Computed values

- LuVRu4Sn2 [P4/mmm]: r2SCAN magnetic moment 0.00 Bohr magnetons per atom
- CuAl2SbO6 [P-1]: r2SCAN+rVV10 magnetic moment 0.00 Bohr magnetons per atom
- Co3As2O8 [R-3m]: r2SCAN+U cell volume per atom 10.8 Å³/atom
- IrBi2Se5 [P-1]: r2SCAN+rVV10 calculated energy band gap 0.00 eV
- CrSrSb [P4/nmm]: HSE06 calculated minimum direct band gap 0.51 eV
- Al2Tc (001) surface [I4/mmm]: r2SCAN surface formation energy 1.18 J m-2
- IrSbTe4 [P6_3/mmc]: r2SCAN+rVV10 formation energy from the elements -0.03 eV/atom
- V2O5 [Pnma]: HSE06 calculated minimum direct band gap 3.73 eV [lab value: V2O5 (Pmmn): smallest direct gap 2.3 eV (powder, diffuse reflectance)]
- FeHfF6 [Immm]: r2SCAN+U cell volume per atom 16.8 Å³/atom
- IrZrYO6 [P2/c]: r2SCAN volumetric mass density 7.25 g/cm³, energy relative to the most stable decomposition products 69 meV/atom, E_coh per atom 6.37 eV/atom
- Ir3ZrRhBi3O14 [R-3m]: PBEsol formation energy from the elements -1.35 eV/atom
- SnMgP2 [Pmc2_1]: r2SCAN cell volume per atom 24.9 Å³/atom
- CoSr2O3Br [P2_1/m]: r2SCAN+U+rVV10 cell volume per atom 16.5 Å³/atom
- PdSO4 [C2/c]: HSE06 calculated energy band gap 3.15 eV
- TiMn2 [R-3m]: PBEsol+DMFT at 600 K with a fixed double counting relative DMFT spectral weight of the magnetic ions at the poorer gap edge (taken as 0 for no gap or a gap set by a wide band) 0.00 %
- FeMn3Ti2 [R-3m]: r2SCAN highest magnetic moment on any atom 2.17 μB, μ_0M_s 0.79 T, magnitude of the spin polarization at the Fermi level 52 %